Calculated properties

According to LDA, the (010) surface of Cd5SeTe4 in R3m (9.1 Å film) has an electron affinity of 4.23 eV.

According to HSE06, a 2D slab of monoclinic W3MoS8 in Cm, no. 8 (2 layers) (remark: doubtful) has an electron affinity of 3.73 eV.

At the optB88-vdW level, the (010) surface plane of orthorhombic Ga2AlAs3 in Imm2, no. 44 (18.3 Å film) shows an electron affinity of 4.16 eV.

According to r2SCAN, the (0001) surface plane of α-quartz silica (9.1 Å film) has an electron affinity of 4.39 eV. Experiment gives SiO2 (phase not stated) an electron affinity of 0.9 eV.

At the PBE level, the (001) surface plane of alpha-cristobalite germanium dioxide in P4_12_12, no. 92 (7.3 Å film) shows an electron affinity of 5.96 eV.

At the PBE level, the (11-20) surface plane of rhombohedral HfSiC2 in R3m, no. 160 (8.3 Å film) shows an electron affinity of 3.01 eV.

At the vdW-DF-cx level, the (100) surface plane of tetragonal BaCuGaP2 in I-4m2, no. 119 (7.9 Å film) shows an electron affinity of 3.51 eV.

At the PBE level, the (100) surface plane of orthorhombic SnSiO4 in Pmn2_1, no. 31 (5.9 Å film) shows an electron affinity of 6.23 eV.

At the optB86b-vdW level, a 2D slab of InGaSSe (remark: doubtful) shows an electron affinity of 4.23 eV.

At the PBE level, the (100) surface plane of monoclinic PbSnS2 in C2/m, no. 12 (20.6 Å film) shows an electron affinity of 3.71 eV.

According to PBEsol, the (001) surface plane of rutile-type zirconia in P4_2/mnm, no. 136 (8.1 Å film) has an electron affinity of 2.15 eV. In experiments on ZrO2 (phase not stated), the electron affinity is 2.5 eV.

According to PBE+D3(BJ), the (010) surface plane of orthorhombic Sr3As4 in Fdd2, no. 43 (4.4 Å film) has an electron affinity of 2.30 eV.

According to PBEsol, the (100) surface plane of monoclinic yttrium tantalate in P2_1, no. 4 (15.3 Å film) has an electron affinity of 3.98 eV.

At the PBE level, the (100) surface plane of orthorhombic Ga2AlNP2 in Imm2, no. 44 (3.6 Å film) shows an electron affinity of 4.06 eV.

According to rSCAN, the (11-20) surface plane of rhombohedral thallium bismuth sulfide in R-3m, no. 166 (4.1 Å film) has an electron affinity of 3.06 eV.

At the LDA level, a 2D slab of monoclinic ZrSnS4 in C2/m, no. 12 (1 layer) shows an electron affinity of 6.54 eV.

According to PBEsol, the (11-20) surface plane of h-tungsten trioxide in P6/mmm, no. 191 (8.6 Å film) has an electron affinity of 6.25 eV. Experiment gives WO3 (P21/c) an electron affinity of 6.4 eV.

At the r2SCAN level, the (001) surface plane of orthorhombic MgTiN2 in Pnma, no. 62 (7.1 Å film) shows an electron affinity of 2.64 eV.

At the r2SCAN level, the (11-20) surface plane of delafossite copper gallium oxide (5.9 Å film) shows an electron affinity of 3.82 eV.

At the HSE06@PBE level, the (11-20) surface of InGaPAs in R3m (8.3 Å film) shows an electron affinity of 3.69 eV.

According to PBEsol, the (11-20) surface plane of trigonal InGa2P3 in P3m1, no. 156 (7.9 Å film) has an electron affinity of 4.12 eV.

At the PBE+D3 level, the (110) surface plane of rock-salt barium selenide in Fm-3m, no. 225 (4.7 Å film) shows an electron affinity of 1.80 eV. Experimentally, BaSe (cubic, Fm-3m) has an electron affinity of 0.95 eV (298 K).

According to PBE, the (11-20) surface of rhombohedral GeSe in R3m (7.8 Å film) has an electron affinity of 3.96 eV. When GeSe (Pnma) is measured, the electron affinity is 4.27 eV (ionisation energy less the band gap).

At the PBEsol+D3(BJ) level, the (100) surface of KLiZnS2 in I-4m2 (5.9 Å film) shows an electron affinity of 3.14 eV.

According to PBEsol, the (11-20) surface plane of trigonal MgZn2S2Se in P3m1, no. 156 (7.8 Å film) has an electron affinity of 3.56 eV.

At the PBEsol level, the (10-10) surface plane of trigonal ScInGa2O6 in P-3m1, no. 164 (11.5 Å film) shows an electron affinity of 4.57 eV.

At the PBE level, the (11-20) surface plane of rhombohedral Sn4C3Ge in R3m, no. 160 (7.5 Å film) shows an electron affinity of 4.13 eV.

According to PBE, the (100) surface of Sr2Ca2SiGe in Pmn21 (9.8 Å film) has an electron affinity of 1.52 eV.

At the r2SCAN+rVV10 level, the (010) surface plane of orthorhombic niobium pentoxide in Pmmn, no. 59 (12.9 Å film) shows an electron affinity of 4.36 eV. In experiments on Nb2O5 (phase not stated), the electron affinity is 4.25 eV.

At the HSE06@PBE level, the (110) surface plane of monoclinic GaAlO3 in C2/m, no. 12 (11.6 Å film) shows an electron affinity of 3.52 eV.

According to PBE, a thin film exposing the (0001) face of germanium nitride (about 8 Å thick, with P for the outermost N) has an electron affinity of 4.77 eV.

According to r2SCAN, the (11-20) surface plane of trigonal Al3SbAs2 in P3m1, no. 156 (8.3 Å film) has an electron affinity of 4.15 eV.